r2SCAN+rVV10 gives NbS2Br2 (No. 12) a volume of 24 Å³/atom.

In experiments on Lu2O3 (Ia-3), the volume is 14.04 Å³/atom (diffraction). SCAN gives C-type Lu2O3 a volume of 14 Å³/atom.

DFT (r2SCAN) gives Ca3Al3SbSi2O14 (No. 150) a volume of 12 Å³/atom.

r2SCANh gives Zn15PtO16 (Cm) (no spin) a volume of 12 Å³/atom.

DFT (r2SCAN) predicts that Li4IrO4 (No. 87) has a volume of 10 Å³/atom.

DFT (r2SCAN) predicts that Ba12V4O19 (No. 5) has a volume of 18 Å³/atom.

r2SCAN+rVV10 gives PtGa15Se40 (No. 1) a volume of 26 Å³/atom.

DFT (r2SCAN) predicts that Zn2GeSe4 (No. 82) has a volume of 24 Å³/atom.

DFT (r2SCAN) gives CeNi2As2 (No. 139) a volume of 17 Å³/atom.

r2SCAN+rVV10 predicts that K2Zn3Se4 (No. 72) has a volume of 25 Å³/atom.

As measured, YN (Fm-3m) has a volume of 14.50 Å³/atom (diffraction). DFT (r2SCAN) gives rock-salt YN (non-spin-polarized) a volume of 15 Å³/atom.

r2SCAN+rVV10 predicts that Nb5Se4 (No. 87) has a volume of 19 Å³/atom.

DFT-PBEsol predicts that CoSi4 (I4/mmm) has a volume of 14 Å³/atom.

r2SCANh gives Ba4HgSn11O16 (No. 6) a volume of 20 Å³/atom.

r2SCANh predicts that TlGa31O48 (No. 1) has a volume of 9 Å³/atom.

DFT (r2SCAN) predicts that ZrNiGe2 (No. 129) has a volume of 16 Å³/atom.

DFT (r2SCAN) gives Mg16Ag23Zn8 (No. 3) (non-spin-polarized) a volume of 17 Å³/atom.

hybrid DFT (HSE06) predicts that BaSrTi2O6 (I4mm) has a volume of 12 Å³/atom.

DFT (r2SCAN) gives CuBiSbAs (P4/mmm) a volume of 23 Å³/atom.

r2SCAN+rVV10 gives Ag3BiTe4 (No. 121) a volume of 33 Å³/atom.

hybrid DFT (HSE06) gives GaTiTaO6 (No. 102) a volume of 11 Å³/atom.

When C6H4O4N2 (P21/c) is measured, the volume is 10.42 Å³/atom (diffraction). r2SCAN+rVV10 predicts that C6H4O4N2 (P21/c) has a volume of 10 Å³/atom.

In experiments on CuInSe2 (I-42d), the volume is 24.29 Å³/atom (diffraction). r2SCAN+rVV10 predicts that chalcopyrite CuInSe2 (I-42d) has a volume of 24 Å³/atom.

As measured, Cs3Mo2Cl9 (P63/mmc) has a volume of 29.37 Å³/atom (diffraction). r2SCAN+U+rVV10 gives Cs3Mo2Cl9 (No. 194) a volume of 29 Å³/atom.